According to PBEsol, AgGa2PSe2 (I-4m2) has a ΔHf of -0.4 eV per atom. In the lab, unstrained MgSe (zincblende, F-43m) shows a band gap of 4.0 eV. At the GW (G0W0@r2SCAN) level, wurtzite MgSe (+2% biaxial strain in the (0001) plane) shows a computed band gap Eg of 4.2 eV. According to MACE-MPA-0 (machine-learned potential), Ti6Rh2MnCo3 (I4mm) has a GH of 49.17 GPa, a modulus of elasticity (Hill average) of 134.3 GPa, a maximum phonon frequency at Γ (simulation cell) of 288.6 cm^-1, a Ti3RhCo2–Ti3RhMn2 mixing energy (P4/mmm endmembers as reference) of -11.41 meV/atom, a ν_VRH of 0.366 and a longitudinal wave speed cL in a polycrystal of 5.641 km/s. According to optB88-vdW, ScAlCl6 (C2) (on the lattice of YAlCl6) (remark: without LO-TO splitting) has an ω_max(Γ) of 368 cm^-1. At the r2SCAN level, NiCu2 (I4/mmm) (-2.4% uniaxial strain along [110], other dimensions held) shows a mean nearest-neighbour (NN) spacing of 2.455 Å, a distance from copper to the closest atom in its first coordination shell of 2.455 Å and a d_max from Cu to its first coordination shell of 2.529 Å. At the r2SCAN level, Y3TaO7 (Cmcm) shows an a-axis length of 7.405 Å, a length of lattice vector b of 10.49 Å, a unit-cell parameter c of 7.466 Å, a ρ of 6.411 g/cm^3 and a mean nearest-neighbour (NN) spacing of 2.090 Å. Experiment gives GaSb (F-43m) a thermal conductivity of 40 W/(m K) (300 K). Experiment gives GaSb (cubic, F-43m) a thermal conductivity of 0.35 W/(cm K) (298 K). Experiment gives GaSb (zincblende, F-43m) a thermal conductivity of 0.35 W/(cm K) (300 K). According to PET-OMAD-S (machine-learned potential), wurtzite GaSb has an average lattice thermal conductivity at 300 K of 22.89 W/mK, a basal-plane (⊥ c) lattice thermal conductivity at T = 300 K of 22.92 W/mK, a lattice thermal conductivity parallel to c (300 K) of 22.82 W/mK and an isotopically pure lattice thermal conductivity κ_pure at 300 K, averaged over x, y and z of 23.32 W/mK. According to rev-vdW-DF2, PtGe2 (Fm-3m) has a lowest Γ-point phonon frequency excluding acoustic modes (imaginary reported as negative) of 151.8 cm^-1. Experimentally, Mg2GeO4 (spinel, Fd-3m) has a refractive index of 1.768 (at 589 nm). At the HSE06+BSE level, Mg2GeO4 (P-3m1) shows a binding energy of the lowest Q = 0 exciton of 0.931 eV and a n_BSE(589 nm) of 1.800. At the PBEsol level, CaGe4O9 (C2) shows a lowest Γ-point phonon frequency excluding acoustic modes (imaginary reported as negative) of 93.46 cm^-1, a mean electronic dielectric constant ε∞ of 3.593 and a long-wavelength index of refraction (isotropic average) of 1.895. According to r2SCAN, Ga4NP2As (Pm) has a ΔHf of -0.4 eV per atom. According to HSE06, Zn3SnTe4 (I-42m) has a computed smallest direct gap of 1.724 eV. According to PBEsol, Sr2SbH (P4/nmm) has a ΔHf of -0.9 eV per atom. According to PBEsol, Hf4N (Pm-3m) (remark: without LO-TO splitting) has an ω_max(Γ) of 510 cm^-1. According to PBEsol, Ta2NbGa2 (P4/mbm) (on the lattice of Ta2NbSi2) has a lowest Γ-point phonon frequency excluding acoustic modes (imaginary reported as negative) of 88.69 cm^-1. According to r2SCAN, Mg3Cd3Se5Te (P3m1) (-0.8% uniaxial strain along [0001]) has a ΔE vs. the undeformed cell of 0.318 meV/atom and a uniaxial stress (+ tensile, − compressive) of -0.443 GPa.